DFT results

At the N12 level, Pb3Sn3S4Se2 (space group P3m1, no. 156) (remark: doubtful: the differences between the cells may be largely numerical noise or rounding; without LO-TO splitting) shows a highest phonon wavenumber at q = 0 (without LO–TO splitting) of 225 1/cm. According to PBEsol, rock-salt indium monoselenide (space group Fm-3m, no. 225) (+2% axial strain in the [001] direction) (remark: without LO-TO splitting) has a highest phonon wavenumber at q = 0 (without LO–TO splitting) of 110 1/cm. In the lab, unstrained InSe (gamma (layered), R3m) shows a highest zone-centre phonon of 227 cm⁻¹ (Raman). At the r2SCAN level, the Ni-Au-Cu-Sn compound NiAu2CuSn2 (space group Immm, no. 71) (remark: without LO-TO splitting) shows a highest phonon wavenumber at q = 0 (without LO–TO splitting) of 187 1/cm. According to r2SCAN, Zn5SSe3Te (space group Imm2) (remark: without LO-TO splitting) has a highest phonon wavenumber at q = 0 (without LO–TO splitting) of 292 1/cm. According to r2SCAN, the Ta-Hg compound Ta8Hg (space group I4/mmm, no. 139) (remark: without LO-TO splitting) has a highest phonon wavenumber at q = 0 (without LO–TO splitting) of 184 1/cm. According to PBEsol, hafnium tungsten niobium carbide (HfWNbC3) (space group I4mm, no. 107) (remark: without LO-TO splitting) has a highest phonon wavenumber at q = 0 (without LO–TO splitting) of 673 1/cm. According to r2SCAN, ordered BaSe0.25S0.5Te0.25 (space group Pmmm, no. 47) (+1.5% strain along [001], no Poisson relaxation) (remark: without LO-TO splitting) has a highest phonon wavenumber at q = 0 (without LO–TO splitting) of 191 1/cm. According to r2SCAN, MgBeGeSiAs4 (space group I-4, no. 82) (with the lattice vectors of MnBeGeSiAs4) (remark: without LO-TO splitting) has a highest phonon wavenumber at q = 0 (without LO–TO splitting) of 487 1/cm. According to optPBE-vdW, francium molybdenum silver chloride (Fr2MoAgCl6) (space group Fm-3m, no. 225) (with the lattice vectors of Fr2MoAgBr6) (remark: without LO-TO splitting) has a highest phonon wavenumber at q = 0 (without LO–TO splitting) of 250 1/cm. At the PBEsol level, hafnium tin oxide (Hf3SnO8) (space group I-42m, no. 121) ((001) biaxial strain, ε = +2.4%) (remark: without LO-TO splitting) shows a highest phonon wavenumber at q = 0 (without LO–TO splitting) of 664 1/cm. At the MACE-MPA-0+D3(BJ) (machine-learned potential) level, IBrCl2 (space group P-1) (at 4 GPa) (remark: without LO-TO splitting) shows a highest phonon wavenumber at q = 0 (without LO–TO splitting) of 318 1/cm. According to PET-OMAD-S (machine-learned potential), the Sc-Ru-Co compound Sc2RuCo (space group Fm-3m, no. 225) (remark: without LO-TO splitting) has a highest phonon wavenumber at q = 0 (without LO–TO splitting) of 268 1/cm.